DFT results

formula  space group  system  theory  remark  result  measured
PbCa₃F₈  Pm-3m  neutral oxygen at an interstitial site, calculated in a cell of 24 atoms  HSE06@PBE  -  calculated energy separation between the highest filled and lowest empty states 4.242 eV  -
BiInTe3  C2/m  sheet, 2 layers  SevenNet-0+D3(BJ) (machine-learned potential)  -  cleavage energy 0.46 J/m²  -
GaSb  -  (110)-oriented slab, around 9 Å in thickness  DFT-LDA  -  ionisation energy 4.69 eV  -
AgGaO2  P3m1  -  MACE-MPA-0 (machine-learned potential)  -  C11 80.30 GPa; C12 100.4 GPa; C13 71.66 GPa; C33 203.7 GPa; C44 5.79 GPa  -
Sb₂AsPO₈  -  ultrathin sheet  HSE06@PBE  doubtful  electron affinity (EA) 2.37 eV  -
GeSi₃C₃Sn  R3m  (11-20) face, 5.0 Å thin film  MACE-MPA-0 (machine-learned potential)  -  specific surface energy 1.16 J/m²  -
rock-salt PbTe  Fm-3m  (110) surface, 9.3 Å film  revPBE  -  ionisation energy 4.70 eV  PbTe (Fm-3m): ionisation energy = 5 eV (photoemission threshold)
InAg  -  (100)-oriented slab, about 7 Å thick, orientation given in the ordered crystal's axes, with aluminum in place of the outermost indium  DFT (PBEsol)  -  average nearest-neighbour interatomic distance 2.815 Å; vertical distance between the top and bottom atoms 4.596 Å; separation between a replacement atom and the closest atom in the rest of the thin film 2.812 Å  -
PdCo  R-3m  (11-20) face, 6.6 Å thin film  DFT (PBEsol)  -  average nearest-neighbour interatomic distance 2.468 Å; film thickness (nucleus to nucleus) 5.327 Å; shortest interatomic distance d_min 2.324 Å  -
In₆P₄SbAs  Cm  -  PET-MAD-S 1.6+D3(BJ) (machine-learned potential)  -  ΔEf -0.32 eV/atom  -
SnPdZr  F-43m  phosphorus substitutional on tin, 1 out of 8  r²SCAN+D3(BJ)  -  energy of substitution 0.58 eV  -
Janus SnSSe  P3m1  sheet, 4 layers  HSE06 hybrid DFT  -  calculated band gap 1.10 eV  SnSSe (alloy, P-3m1): band gap = 1.59 eV (nanostructure, diffuse reflectance)
AlGaSe₃  R3c  -  DFT (PBEsol)  -  bulk modulus B 78 GPa  -
AlGaInN₃  P2₁  (001) face, 14.6 Å thin film  DFT-LDA  -  average nearest-neighbour interatomic distance 1.901 Å; film thickness (nucleus to nucleus) 13.24 Å; shortest interatomic distance d_min 1.777 Å  -
Al₄P₂S₃  -  (11-20)-oriented slab, about 8 Å thick, orientation given in the ordered crystal's axes, with selenium in place of the outermost sulfur  DFT (PBE)  -  E_vac − EF 5.56 eV  -
Ni₄ZrCe  F-43m  vanadium substitutional on zirconium, 1 out of 4  MACE-MPA-0 (machine-learned potential)  -  energy of substitution 0.74 eV  -